Calculated properties

Crystal	Symmetry	System	Theory	Remark	Result	lab value
Mg4IrCu2	R-3m	(0001) surface, 21.1 Å film	HSE06 hybrid DFT	-	average DOS within approximately ±0.2 eV of the Fermi level 0.425 states/eV per atom	-
zirconium tantalum aluminum carbide ZrTa<sub>3</sub>Al<sub>2</sub>C<sub>2</sub>	P3m1	(11-20) surface, 4.7 Å film	r²SCAN+SOC	doubtful: it includes the strain energy of another functional's geometry	surface energy σ 2.63 J/m^2	-
VW<sub>2</sub>Cr<sub>3</sub> intermetallic	P4/mmm	(101) surface, 11.2 Å film	r2SCAN meta-GGA	-	surface energy σ 3.87 J/m^2	-
L21 Ni<sub>2</sub>CuSb	-	-	r2SCAN meta-GGA	-	a-axis length 5.924 Å; volumetric mass density 9.671 g/cc; ⟨d<sub>NN</sub>⟩ 2.565 Å; shortest interatomic distance d<sub>min</sub> 2.565 Å	-
zircon LuVO<sub>4</sub>	-	Ti<sub>Lu</sub> center, 1 in 6	r2SCAN meta-GGA	-	a-axis length 6.969 Å; lattice parameter c 6.169 Å; average nearest-neighbor distance at the 8-coordinate dopant site 2.227 Å; atomic volume change ΔΩ/Ω<sub>0</sub> -2.078 %	-
tungsten nitride WN<sub>2</sub>	Fd-3m	Mo<sub>W</sub> center, 1 in 8	WC	-	substitutional energy 0.39 eV	-
calcium vanadium antimonide CaV<sub>3</sub>Sb<sub>4</sub>	Fmmm	Nb<sub>V</sub> center (site 1 of 2), 1 in 12	r2SCAN meta-GGA	doubtful: the cell, or its vacuum, may be too small for this result	average nearest-neighbor distance at the 10-coordinate dopant site 2.832 Å	-
indium aluminum antimonide In<sub>2</sub>Al<sub>3</sub>Sb<sub>5</sub>	I-4m2	-	r²SCAN+SOC	-	m<sub>h</sub>* (harmonic average over directions) 0.125 m_0	-
La<sub>4</sub>Cu<sub>4</sub>O<sub>4</sub>SSe<sub>3</sub>	P4mm	Gd<sub>La</sub> center (site 3 of 3), 1 in 8	DFT (PBEsol)	-	a-axis length 5.637 Å; lattice parameter c 8.551 Å; average nearest-neighbor distance at the 4-coordinate dopant site 2.248 Å; atomic volume change ΔΩ/Ω<sub>0</sub> -0.885 %	-
L12 VPd<sub>3</sub>	-	(111) surface, 6.6 Å film	r2SCAN meta-GGA	-	theoretical E<sub>g</sub> 0.00 eV	-
orthorhombic CaNbO<sub>3</sub>	-	(100) surface, 11.3 Å film	DFT (PBEsol)	-	average DOS within approximately ±0.2 eV of the Fermi level 0.409 states/eV per atom	-
HfZr2Zn3	P4/mmm	-	r2SCAN meta-GGA	-	formation energy per atom -0.30 eV/atom	-
Sr2CdTeO6	C2/m	-	DFT (PBEsol)	-	theoretical E<sub>g</sub> 1.80 eV	Sr2CdTeO6 (P21/c): band gap 3.8 eV (powder, diffuse reflectance)
Rh<sub>2</sub>AgZn<sub>3</sub> intermetallic	Cmmm	(010) surface, 6.3 Å film	vdW-DF3-opt1	-	workfunction 5.05 eV	-
AuCu<sub>2</sub> intermetallic	I4/mmm	(110) surface, 8.6 Å film	N12	-	average DOS within approximately ±0.2 eV of the Fermi level 0.287 states/eV per atom	-
Sb4STe5	-	neutral S-on-Sb antisite (site 3 of 4) in a sheet, 20-atom cell, from the pure elements	DFT (PBEsol)	-	E<sub>f</sub> 1.12 eV	-
Ni<sub>2</sub>CuAl<sub>2</sub> intermetallic	P3m1	(11-20) surface, 4.0 Å film	DFT (PBEsol)	-	surface energy σ 1.75 J/m^2	-
Pb<sub>7</sub>S<sub>5</sub>SeTe	Cm	Va<sub>S</sub><sup>0</sup> center (site 2 of 5), 42-atom cell, from the pure elements	DFT (PBEsol)	-	E<sub>f</sub> 2.05 eV	-
InGa3Al3Sb7	R3m	Sn substituting for Sb (site 6 of 7), 1 in 28	r2SCAN meta-GGA	-	theoretical largest eigenvalue gap in the neighborhood of the Fermi level 0.378 eV; theoretical energy separation between the highest filled and lowest empty states 0.000 eV	-
In<sub>4</sub>PAs<sub>3</sub>	Cm	(010) surface, 10.7 Å film	HSE06 hybrid DFT	-	electron affinity 3.95 eV	-
Cs<sub>2</sub>CdPb intermetallic	Cmcm	-	EV93	-	m<sub>h</sub>* (harmonic average over directions) 0.855 m_0	-
Pb<sub>7</sub>SeTe<sub>6</sub>	P-1	Va<sub>Pb</sub><sup>0</sup> center (site 1 of 4), 28-atom cell, from the pure elements	DFT (PBEsol)	doubtful	E<sub>f</sub> 1.81 eV	-
Ga<sub>8</sub>PAs<sub>7</sub>	I-42m	Ge<sub>Ga</sub> center (next to 3 As and 1 P), 1 in 16	r²SCAN+SOC	doubtful	substitutional energy 1.67 eV	-
PdTeO<sub>3</sub>	P2<sub>1</sub>/m	freestanding sheet, 2 layers	rVV10	-	energy of cleavage 0.89 J/m^2	-